Calculated properties

1. K2MgSiS4 in P4/nbm: r2SCAN+rVV10 rigidity modulus 18 GPa, modulus of elasticity 45 GPa
2. In4Te3 in Pnnm: r2SCAN+rVV10 rigidity modulus 18 GPa, modulus of elasticity 44 GPa
3. ordered Zr0.5Ti0.5Al3 in P4/mmm: DFT (r2SCAN) rigidity modulus 94 GPa, modulus of elasticity 221 GPa
4. MgNiPt3O8 in R-3m: r2SCAN+U rigidity modulus 56 GPa, modulus of elasticity 141 GPa
5. HfFeCo2 in P4/mmm: DFT (r2SCAN) rigidity modulus 94 GPa, modulus of elasticity 238 GPa
6. Sc3Ti3C4 in Cm: DFT (r2SCAN) rigidity modulus 106 GPa, modulus of elasticity 255 GPa
7. V2Tc2Si in I4/mmm: DFT (r2SCAN) rigidity modulus 128 GPa, modulus of elasticity 329 GPa
8. CsCuThSe3 in Cmcm: DFT (r2SCAN) rigidity modulus 18 GPa, modulus of elasticity 44 GPa
9. CuIn3Se5 in P21: r2SCAN+rVV10 rigidity modulus 18 GPa, modulus of elasticity 46 GPa
10. BaCaZr2O6 in Pmn21: DFT (r2SCAN) rigidity modulus 84 GPa, modulus of elasticity 213 GPa
11. ordered MgSe0.5S0.5 in P4/mmm: r2SCAN+rVV10 rigidity modulus 53 GPa, modulus of elasticity 128 GPa
12. CaY2HfSe6 in C2/m: r2SCAN+rVV10 rigidity modulus 27 GPa, modulus of elasticity 66 GPa
13. Mo2TcGe3Si3 in P2_12_12_1: DFT (r2SCAN) rigidity modulus 125 GPa, modulus of elasticity 308 GPa
14. NaFeB2O5 in P-1: DFT (r2SCAN) rigidity modulus 46 GPa, modulus of elasticity 121 GPa
15. IrAl3 in P63/mmc: DFT (r2SCAN) rigidity modulus 63 GPa, modulus of elasticity 169 GPa
16. KGd(CO3)2 in Pmc2_1: DFT (r2SCAN) rigidity modulus 30 GPa, modulus of elasticity 77 GPa
17. La2Se3 in Pnma: r2SCAN+rVV10 rigidity modulus 33 GPa, modulus of elasticity 85 GPa
18. Sc2S3 in C2/m: r2SCAN+D4 rigidity modulus 25 GPa, modulus of elasticity 63 GPa
19. GdAg7ZnSn3Te4Se8 in P1: r2SCAN+rVV10 rigidity modulus 9 GPa, modulus of elasticity 24 GPa
20. Cr3BO6 in Pnma: DFT (r2SCAN) rigidity modulus 123 GPa, modulus of elasticity 310 GPa
21. khatyrkite (CuAl2): DFT (r2SCAN) rigidity modulus 43 GPa, modulus of elasticity 114 GPa; vs experiment: shear modulus = 41.4 GPa (4.2 K, ultrasonic pulse-echo), Young's modulus = 110 GPa
22. ScHfP2 in P4/nmm: r2SCAN+rVV10 rigidity modulus 85 GPa, modulus of elasticity 210 GPa
23. GdZn7TiV15O48 in P1: DFT (r2SCAN) rigidity modulus 42 GPa, modulus of elasticity 108 GPa
24. NiTc2O8 in P-3: r2SCAN+U rigidity modulus 13 GPa, modulus of elasticity 31 GPa